First-principles data

Q: What does DFT-PBE give for a freestanding sheet of ScSbSeTe2?
A: The average nearest-neighbor distance is 2.844 Å, the vertical height h between the lowest and highest atoms is 7.343 Å, the a is 4.105 Å, the unit cell dimension b is 7.202 Å and the mean bond length between the Sc site and its 6 nearest neighbours is 2.892 Å.

Experimentally, unstrained Cs2PtI6 (Fm-3m) has an optical gap of 1.3 eV (powder, UV-vis-NIR with integrating sphere).
Q: What does DFT (LDA) give for vacancy-ordered double perovskite Cs2PtI6 (+2.4% biaxial strain in the (001) plane)?
A: The computed direct band gap is 0.430 eV.

Q: What does PBE+D3(BJ) give for VSnS2Se2 in P3m1 (+2% biaxial strain in the (0001) plane)?
A: The strain perpendicular to the (0001) plane is -2.040 %.

Q: What does DFT-PBE give for SrBiNO2 in I4/mcm (at 2.5 GPa) (remark: doubtful)?
A: The electronic DOS in a window of about ±0.2 eV centered on the Fermi energy is 0.578 states/eV per atom.

Q: What does MACE-MPA-0 (machine-learned potential) give for LaMnMg2 in P4/mmm (remark: without LO-TO splitting)?
A: The highest Γ-point phonon frequency is 206 cm-1.

Task: estimate the DFT (LDA) result for Ge5SiP6 in Cm (+1.2% uniaxial strain along [100]) (remark: doubtful: the gap is so narrow that the bands may be inverted).
Answer: mh* (harmonic average over directions) 0.286 m_e

Task: estimate the DFT-PBEsol result for Li3V3NbO8 in C2/m (-1.5% biaxial strain in the (001) plane).
Answer: electronic DOS in a window of about ±0.4 eV centered on the Fermi energy 0.455 states/eV per atom, spin polarisation in the vicinity of the Fermi level 10.73 %, max. atomic spin moment ms 1.370 μB, E(ε) − E(0) 4.023 meV/atom and mean in-plane stress σ∥ (positive = tensile) -4.076 GPa

Task: estimate the DFT-PBE result for Ga3AlN3As in P3m1.
Answer: formation energy from the elements -0.27 eV/atom

Task: estimate the DFT-PBEsol result for MgCdZn8O10 in P3m1 (remark: without LO-TO splitting).
Answer: highest Γ-point phonon frequency 612 cm-1

Experimentally, unstrained HfO2 (P21/c) has a volume of 11.53 Å³/atom (diffraction).
Task: estimate the PET-MAD-S 1.6 (machine-learned potential) result for baddeleyite-type HfO2 (-1.5% biaxial strain in the (010) plane).
Answer: mean atomic volume 11.4 Å3/atom

Q: What does PET-OMAD-S (machine-learned potential) give for Ga2AlN3 in Cm?
A: The mean atomic volume is 11.1 Å3/atom.

Q: What does LAK give for Al3B3N5As in Amm2?
A: The electronic DOS in a window of about ±0.4 eV centered on the Fermi energy is 0.097 states/eV per atom.